AgAuIn3 (space group P2/m, #10); MACE-MPA-0 (machine-learned potential); wavenumber of the lowest-lying optical phonon at the Brillouin zone centre (negative if imaginary): 12.22 cm⁻¹
MgLi2SnS4 (space group I-42m, #121); r2SCAN; average volume per atom: 22.1 Å^3/atom
NaAlGeSe4 (space group I-4, #82); mBEEF (remark: doubtful: it relaxed to a cell whose proportions differ from the given one's by over 8%); E_form: -0.81 eV atom⁻¹
YPt2Sn (space group P6_3/mmc, #194), -3% strain applied along the [1-100] axis; MS-PBEl; N(E) within ~0.2 eV of E_F: 0.423 states/eV per atom
Ca2TaZrO6 (space group R3); PBEsol; incompressibility: 163 GPa
In2S3 (space group Cm); GLLB-SC (remark: doubtful); hole effective mass (harmonic mean over directions): 1.581 m_e
SrIr3Ga2 (space group P6/mmm, #191), [1-100], [11-20] shear strain component = +1.12%; r2SCAN; theoretical E_g: 0.00 eV
C4H3OsO4P (space group Cc, #9); rVV10 (remark: without LO-TO splitting); highest phonon wavenumber at q = 0 (without LO–TO splitting): 2454 cm⁻¹
ordered Zn0.5Hg0.5S0.25Te0.75 (space group R3m, #160); SevenNet-l3i5 (machine-learned potential) (remark: without LO-TO splitting); highest phonon wavenumber at q = 0 (without LO–TO splitting): 281 cm⁻¹
A15 Ta3Sn, +2% strain applied along the [111] axis; PBEsol; N(E) within ~0.2 eV of E_F: 1.101 states/eV per atom; strain energy E_s: 1.713 meV/atom; uniaxial stress (tension positive): 1.104 GPa
SrCuTeF (space group P4/nmm, #129); PBEsol (remark: without LO-TO splitting); highest phonon wavenumber at q = 0 (without LO–TO splitting): 270 cm⁻¹
C7Br5N (space group Pc); LDA (remark: doubtful); m_e*: 4.26 m_e
Mn2CoIn (space group F-43m); PBEsol+DMFT; max. long-lived d moment (PM state): 3.264 μ_B; max. instantaneous d moment: 3.487 μ_B
Sn5SSe3Te (space group I4mm), -1% uniaxial strain along [001]; HSE06 (remark: doubtful: the gap is so narrow that the bands may be crossed or inverted); theoretical E_g: 0.12 eV
lanthanum copper oxide (space group Cmce, #64), +2% (001) biaxial strain; PBEsol; N(E) within ~0.4 eV of E_F: 0.149 states/eV per atom; strain energy E_s: 6.496 meV/atom; ⟨σ_∥⟩ (tension positive): 3.976 GPa
magnesium indate (space group Cmce, #64); mBEEF; hole effective mass (harmonic mean over directions): 0.771 m_e
Ta4CrW3N4 (space group I4mm, #107); LAK; N(E) within ~0.4 eV of E_F: 0.280 states/eV per atom
C6H10N4O (space group P-1), at 0.5 GPa; DD-RSH-CAM; theoretical direct gap E_g,dir: 7.492 eV
C8H10N2 (space group P2_1/c, #14), under an applied pressure of 8 GPa; evGW@r2SCAN; theoretical E_g: 9.06 eV
Ba2SnTe3 (space group C2/c, #15), +1.5% (001) biaxial strain; MACE-MPA-0 (machine-learned potential); strain energy E_s: 3.071 meV/atom; ⟨σ_∥⟩ (tension positive): 0.781 GPa
WMn2Zn (space group P4/mmm, #123); HSE12; net spin moment: 1.44 μB per atom
Ti3S2Te4 (space group P3m1, #156); rev-vdW-DF2; average volume per atom: 24.2 Å^3/atom
WZnSi2 (space group I-4m2, #119); SevenNet-0 (machine-learned potential); E_form: -0.06 eV atom⁻¹
Ir2AgZn5 (space group I4/mmm), +0.5% uniaxial strain along [100]; r2SCAN; theoretical E_g: 0.00 eV
carbon diselenide (space group Pbcn, #60); evGW@r2SCAN; theoretical E_g: 5.28 eV
tetragonal caesium superoxide, -1.2% (001) biaxial strain; PBEsol; Fermi velocity averaged over the Fermi surface: 1.033 10⁵ m/s; strain energy E_s: 1.719 meV/atom; ⟨σ_∥⟩ (tension positive): -0.750 GPa
SrRuSn3 (space group I4mm, #107); PBEsol; E_form: -0.37 eV atom⁻¹
ideal beta-cristobalite silicon(IV) oxide; PBEsol; average volume per atom: 17.4 Å^3/atom [observed: volume 15.04 Å³/atom (diffraction)]
TmInTe2 (space group R-3m, #166); PBEsol; N(E) within ~0.2 eV of E_F: 2.713 states/eV per atom; Fermi velocity averaged over the Fermi surface: 0.715 10⁵ m/s; DOS spin polarization near E_F: -85.12 %; max. atomic spin moment m_s: 1.394 μ_B
carbon ditelluride (space group P4_2/mnm, #136); SCAN+rVV10; E_form: 1.23 eV atom⁻¹
LaFCl2 (space group R3m, #160), under an applied pressure of 2 GPa; r2SCAN+D3(BJ) (remark: doubtful); m_e*: 2.60 m_e
HfZr2NbSe8 (space group I4/mmm, #139); r2SCAN; E_form: -0.97 eV atom⁻¹